First-principles data

With DFT-PBE, we obtain for rock-salt HfN (space group Fm-3m) a c44 of 116.3 GPa, a Poisson's ratio (Voigt–Reuss–Hill average) of 0.260, an aggregate compressional wave velocity V_P of 5.912 km/s, a speed of sound (shear waves, polycrystal) of 3.368 km/s and a Debye temperature derived from elastic moduli of 491.6 K. Experiment gives it a C44 of 150 GPa (rock salt), a Poisson's ratio of 0.25 (cubic) and a Debye temperature of 291 K (NaCl type, 298 K, diffraction, X-ray Debye-Waller factors). With GW (G₀W₀@PBE), we obtain for ordered GaSe0.75S0.25 (space group P3m1) a calculated minimum direct band gap of 1.877 eV. With DFT-PBE, we obtain for PbGeC2 (space group P-4m2) (+2% uniaxial deformation along [110], cell otherwise fixed) a strain energy per atom of 3.749 meV atom⁻¹ and a uniaxial stress (+ tensile, − compressive) of 3.818 GPa. With DFT-PBE, we obtain for a sheet of CuI (+1.5% uniaxial strain in its plane, at right angles to a shortest lattice vector) a strain energy per atom of 0.472 meV atom⁻¹ and a σ_2D (uniaxial, tensile positive) of 0.308 N/m. With r2SCAN+D3(BJ), we obtain for GaAl6N7 (space group R3m) (+3% (0001) biaxial strain, out-of-plane dimension fixed) an electron effective mass of 0.27 m0. With DFT-PBEsol, we obtain for ordered ZnSe0.5S0.25Te0.25 (space group Pm) ((010) biaxial strain, ε = +1.5%) an average volume per atom of 23.3 Å³/atom. With LAK, we obtain for Mn2FePd3 (space group Cmmm) a density of states within about 0.2 eV of the Fermi energy of 0.472 states/eV per atom, a DOS spin polarization near E_F of -56.77 % and a maximum local spin moment of 3.862 μB. Calculations on ordered In0.4Ga0.6Sb (space group R3m) with DFT-r2SCAN (remark: doubtful: it includes the strain energy of another functional's geometry) yield a ΔH_f of -0.21 eV atom⁻¹. Calculations on ordered Mg0.75Zn0.25O (space group P4/mmm) (at a pressure of 20 GPa) with PBE0+D3(BJ)-ATM yield a calculated band-gap energy of 5.93 eV. Calculations on 4H-SiC (at a pressure of 6 GPa) with RPBE yield an average volume per atom of 10.4 Å³/atom. Measurements on SiC (R3m) at ambient pressure find a volume of 10.35 Å³/atom (diffraction). Calculations on EuAlGe (space group P-6m2) with DFT-r2SCAN yield an average volume per atom of 23.5 Å³/atom. With DFT-r2SCAN, we obtain for ScAlO3 (space group R32) a calculated band-gap energy of 5.02 eV.